With HSE06 hybrid DFT, we obtain for inverse spinel NiFe2O4 (Imma) a heat of formation of -1.7 eV/atom. Experiment gives NiFe2O4 (alloy, Fd-3m) a formation enthalpy of -1071 kJ/mol (298.15 K, assessed experimental thermochemistry).
Calculations on perovskite samarium chromite with rVV10 yield a heat of formation of -3.0 eV/atom.
Calculations on alpha-phosphorus sesquisulfide (Pnma, #62) with r2SCAN+D4 yield a heat of formation of -0.2 eV/atom. Measurements on it find a formation enthalpy of -53.5 kcal/mol (298 K).
Calculations on tetragonal pentavanadium trisilicide with DFT (PBEsol) yield a heat of formation of -0.6 eV/atom. Measurements on it find a formation enthalpy of -395 kJ/mol.
Calculations on zinc-blende copper(I) bromide with r2SCANh yield a heat of formation of -0.4 eV/atom. As measured, CuBr (F-43m) has a formation enthalpy of -104.6 kJ/mol, or -0.5421 eV/atom (sphalerite).
With HSE06 hybrid DFT, we obtain for IrSi3 (P63mc) a heat of formation of 0.1 eV/atom.
With HSEsol, we obtain for half-Heusler titanium nickel tin (F4̄3m, #216) a heat of formation of -0.6 eV/atom.
Calculations on LaAuSb₂ (P4/nmm, #129) with PBE+D3 yield a heat of formation of -0.8 eV/atom.
With B3LYP, we obtain for antifluorite lithium sulfide (Fm3̄m, #225) a heat of formation of -1.6 eV/atom. Measurements on it find a formation enthalpy of -441.4 kJ/mol (298.15 K).
Calculations on C15 LaPt₂ (Fd3̄m, #227) with revPBE yield a heat of formation of -1.1 eV/atom.
With r2SCAN+rVV10, corrected for spin-orbit coupling, we obtain for cubic Laves phase YIr₂ a heat of formation of -0.9 eV/atom. In the lab, YIr2 (Fd-3m) shows a formation enthalpy of -178 kJ/mol (give or take 0.029, by direct-synthesis calorimetry).
Calculations on CsBa₂SnS₄Cl (P2₁/c, #14) with HSE06 hybrid DFT yield a heat of formation of -1.7 eV/atom.
With r2SCAN+D4, we obtain for antifluorite K2Se (Fm-3m) a heat of formation of -1.3 eV/atom. Experiment gives it a formation enthalpy of -372.6 kJ/mol, or -1.287 eV/atom.
With DFT (PBEsol), we obtain for C15 LuRh₂ a heat of formation of -0.7 eV/atom.
With MACE-MPA-0 (a learned potential that was trained on PBE), at its own relaxed structure and not DFT's, we obtain for Heusler Rh₂CuSn a heat of formation of -0.4 eV/atom.
With BEEF-vdW, we obtain for spinel CuRh₂S₄ (Fd3̄m, #227) a heat of formation of -0.4 eV/atom.